Computed values

α-Fe | r²SCAN | elastic stiffness constant C12 159.2 GPa | elastic stiffness constant C44 100.1 GPa | largest single-site spin moment (m_max) 2.711 Bohr magnetons | Poisson's ratio (Hill) 0.338 | longitudinal sound speed in the polycrystalline material 5.875 km s⁻¹ | aggregate shear-wave velocity V_S 2.910 km s⁻¹; vs experiment: C12 = 136 GPa (bcc, single crystal, 298 K), C44 = 116 GPa (α (ferrite), single crystal), ordered moment = 2.2 μB (for Fe, neutron scattering), Poisson's ratio = 0.29 (α, 298 K), longitudinal speed of sound = 5900 m/s (298 K), transverse speed of sound = 3240 m/s (298 K, Armco iron)
Ni (Fm3̄m, #225) | revPBE | elastic stiffness constant C12 145.3 GPa | elastic stiffness constant C44 121.3 GPa | largest single-site spin moment (m_max) 0.620 Bohr magnetons; vs experiment: C12 = 147.3 GPa (single crystal, 293 K, adiabatic), C44 = 124.7 GPa (fcc), ordered moment = 0.6 μB (for Ni, reduced to saturation at 0 K)
Co (Fm3̄m, #225) | RPBE | elastic stiffness constant C12 152.0 GPa | elastic stiffness constant C44 131.4 GPa | largest single-site spin moment (m_max) 1.683 Bohr magnetons | Poisson's ratio (Hill) 0.289 | longitudinal sound speed in the polycrystalline material 5.957 km s⁻¹ | aggregate shear-wave velocity V_S 3.242 km s⁻¹; vs experiment: C12 = 160 GPa (298 K), C44 = 92 GPa (298 K), Poisson's ratio = 0.337 (β (fcc), 298 K); Co (P63/mmc): longitudinal speed of sound = 5.73 km/s (298 K), transverse speed of sound = 3.1 km/s (293 K); Co (cubic close-packed (fcc), nanocrystalline, Fm-3m): ordered moment = 1.8 μB (film, 21.6 nm, for Co, 300 K, SQUID magnetometry)
FePd₃ (Pm3̄m, #221), lattice parameters set to Co₃Fe values | PBE | elastic stiffness constant C12 523.0 GPa | elastic stiffness constant C44 262.5 GPa | largest single-site spin moment (m_max) 2.871 Bohr magnetons | Poisson's ratio (Hill) 0.368 | longitudinal sound speed in the polycrystalline material 7.602 km s⁻¹ | aggregate shear-wave velocity V_S 3.470 km s⁻¹; vs experiment: unstrained FePd3 (Cu3Au type, Pm-3m): ordered moment = 2.86 μB (for Fe)